Calculated properties

## EuNi2Al3 (space group Cmcm)
PBE+U results
atomic volume: 17.2 Å³ per atom

## MoSe2, sheet, on the lattice of MoS2
GGA-PBE results
valence band maximum below the vacuum level: 5.14 eV

## TaTi₂N₃ (space group P6̄m2, No. 187)
GGA-PBE results
theoretical band-gap energy: 0.00 eV

## ordered In₀.₂₅Ga₀.₅Al₀.₂₅P (space group Cm, No. 8), (010) plane strained biaxially by +1%
PET-MAD-S 1.6 (machine-learned potential) results
strain energy: 2.074 meV/atom
average of the two in-plane principal stresses (tension taken as positive): 1.541 GPa

## CrMoC (space group P3m1), on the lattice of HfMoC
GGA-PBE results
N(E) within ~0.2 eV of EF: 0.932 states/eV per atom
average electron speed at the Fermi level: 2.427 10⁵ m/s
spin polarisation in the vicinity of the Fermi level: 55.48 %
largest on-site spin moment: 1.614 μB
orientationally averaged unscreened plasma frequency: 3.490 eV
intraband plasma frequency ωp (E ∥ ab): 3.698 eV

## ordered Zr₀.₇₅Ti₀.₂₅O₂ (space group Amm2, No. 38), at 4 GPa
mBJ results
theoretical direct band gap: 3.798 eV

## Mg4SSeTe2 (space group P-42m), +1% biaxial strain in the (001) plane, other dimensions held
GGA-PBEsol results
strain energy: 1.597 meV/atom
average of the two in-plane principal stresses (tension taken as positive): 0.906 GPa

## TaNbMoP3 (space group R3)
r²SCAN results
N(E) within ~0.2 eV of EF: 0.403 states/eV per atom

## GaB₅N₅P (space group P3m1, No. 156), (0001) plane strained biaxially by -2.4%
GGA-PBE results
remark: doubtful
N(E) within ~0.4 eV of EF: 0.069 states/eV per atom

## silver ferrite (AgFeO₂) (space group R3̄m, No. 166)
GGA-PBEsol results
a-axis length: 2.820 Å
lattice constant c: 18.84 Å
mass density: 7.515 g/cm^3
⟨dNN⟩: 1.968 Å
measured: a = 3.039, c = 18.59 Å (diffraction), density 6.39 g/cm³ (delafossite, single crystal, Berman balance in toluene)

## ordered Sn₀.₇₅Ge₀.₂₅O₂ (space group P2/m, No. 10)
GGA-PBE results
incompressibility: 180 GPa

## Fe₄Co₃Ni (space group Im3̄m, No. 229)
RPBE results
N(E) within ~0.4 eV of EF: 0.886 states/eV per atom
spin polarisation in the vicinity of the Fermi level: -65.76 %
largest on-site spin moment: 2.799 μB

## GaBP₂ (space group P4̄m2, No. 115)
LDA results
enthalpy of formation: -0.19 eV per atom

## ordered Ca₀.₅Sr₀.₅SnO₃ (space group P4/mmm, No. 123), at 3 GPa
GGA-PBE results
remark: doubtful
direction-averaged hole mass mh (harmonic mean): 1.029 m₀

## boron nitride (BN), free-standing 2D crystal, ε_biax = +1.5% in plane
MACE-MPA-0 (machine-learned potential) results
remark: without LO-TO splitting
highest phonon wavenumber at q = 0 (without LO–TO splitting): 716 cm⁻¹

## rutile TiO2 (space group P42/mnm), +1.2% biaxial strain in the (001) plane
GGA-PBE results
theoretical band-gap energy: 1.88 eV
measured: unstrained TiO2 (rutile, P42/mnm): band gap 3.05 eV (298 K)

## ordered Ge₀.₅Si₀.₅O₂ (space group Cmmm, No. 65)
optB88-vdW results
minimum optical phonon frequency ω_min at the Γ point (imaginary modes negative): 190.5 cm⁻¹

## ordered InP₀.₂₅As₀.₇₅ (space group I2₁2₁2₁, No. 24)
GGA-PBEsol results
atomic volume: 27.3 Å³ per atom

## Hg₂MgTe₃ (space group P3m1, No. 156)
GGA-PBEsol results
mass density: 6.539 g/cm^3
⟨dNN⟩: 2.806 Å
a-axis length: 4.603 Å
lattice constant c: 11.19 Å
⟨d⟩ from the Mg site to its 4 NNs: 2.793 Å

## LaYAl₂O₆ (space group P4/mmm, No. 123)
GGA-PBEsol results
atomic volume: 10.3 Å³ per atom

## ordered InAl₀.₅Ga₀.₅O₃ (space group Cm, No. 8)
GGA-PBE results
atomic volume: 12.2 Å³ per atom

## silica (SiO₂) (space group P6₂22, No. 180)
rigid-ion Morse (force field) results
minimum optical phonon frequency ω_min at the Γ point (imaginary modes negative): -76.57 cm⁻¹

## cubic potassium hexachlorotellurate, at 1 GPa
GGA-PBEsol results
atomic volume: 26.9 Å³ per atom
measured: K2TeCl6 (Fm-3m) at ambient pressure: volume 28.96 Å³/atom (diffraction)

## Cs2Pb2Br3I3 (space group Cmmm), +0.75% biaxial strain in the (010) plane
GGA-PBEsol results
atomic volume: 45.5 Å³ per atom